DFT results

(0001) Rh2Pt surface [P-3m1, no. 164], d_slab = 6.6 Å by r2SCAN meta-GGA -> work function 5.13 eV
Mn2Fe3Co6Ge [Immm] by r2SCAN meta-GGA -> average distance between Fe and its 8 nearest neighbours 2.466 Å
Ir2PtNiAl4 [P4mm, no. 99] by r2SCAN meta-GGA -> a 2.949 Å, lattice parameter c 12.20 Å
CsAgBr2, (100) film, approximately 10 Å thick, with Cu on the outermost Ag sites by PBEsol+D3(BJ) -> ionization potential 4.74 eV
InAl3P3As [Pmm2, no. 25], neutral P-on-In antisite (P_In), 32-site supercell by evGW@r2SCAN (remark: doubtful: the k-points may have missed a band edge, or a crossing of bands) -> calculated energy gap between occupied and unoccupied states 0.544 eV
AgCdAlTe3 [Cm, no. 8] by DFT (PBEsol) -> G_H 15.64 GPa, Hill Young's modulus E_H 42.17 GPa, Hill-averaged Poisson ratio 0.348, polycrystalline longitudinal sound velocity 3.471 km s⁻¹, transverse sound velocity v_t of the polycrystalline aggregate 1.676 km s⁻¹
ScIn2GaO6 [Cm, no. 8], neutral H interstitial defect (H_i), 30-atom supercell, elemental reference states by r2SCAN meta-GGA -> E_form 0.87 eV
Ti2N2O [P1, no. 1], neutral N vacancy (V_N) (site 4 of 6), 30-site supercell by DFT-LDA -> calculated largest E_g near the Fermi energy 1.057 eV, calculated energy gap between occupied and unoccupied states 0.000 eV
AgCuTl2Cl6 [I4/mmm], neutral Cl vacancy (site 2 of 2), 30-atom cell, from the pure elements by PET-MAD-S 1.6 (machine-learned potential) (remark: doubtful: the cell's symmetry or starting geometry may have kept it from a lower structure) -> E_form 0.97 eV
ferruccite (sodium tetrafluoroborate) by MACE-MPA-0 (machine-learned potential) -> volume 12.8 A^3/atom [experiment: volume 12.11 Å³/atom (diffraction)]
(10-10) GaAl2P3 surface [P31m, no. 157], d_slab = 11.6 Å by HSE06 hybrid DFT -> mean NN distance 2.335 Å, separation of the film's two opposite outermost atomic planes 9.974 Å, smallest interatomic separation 2.295 Å
(11-20) Hg3ZnTe4 surface [R3m, no. 160], d_slab = 6.8 Å by HSE06 hybrid DFT (remark: doubtful: it includes the strain energy of another functional's geometry) -> surface energy per unit area 0.17 J/m^2
Co8Ge [I4/mmm], neutral Ge-on-Co antisite (next to 11 Co and 1 Ge), 27-atom cell by r2SCAN meta-GGA -> average outward displacement of the defect's nearest neighbors 0.037 Å, largest host-atom relaxation distance 0.126 Å
Nb2WRh3Al6 [Cmmm, no. 65] by revTPSS (remark: doubtful: it includes the strain energy of another functional's geometry) -> alloy formation enthalpy from the P4/mmm parent compounds NbRhAl2 and WRhAl2 -2.303 meV per atom
(010) InTiF5 surface [Imm2, no. 44], d_slab = 4.5 Å by HSE06 hybrid DFT -> ionization potential 8.01 eV
BaPdGe2 [R-3m, no. 166] by r2SCAN meta-GGA -> volume 23.9 A^3/atom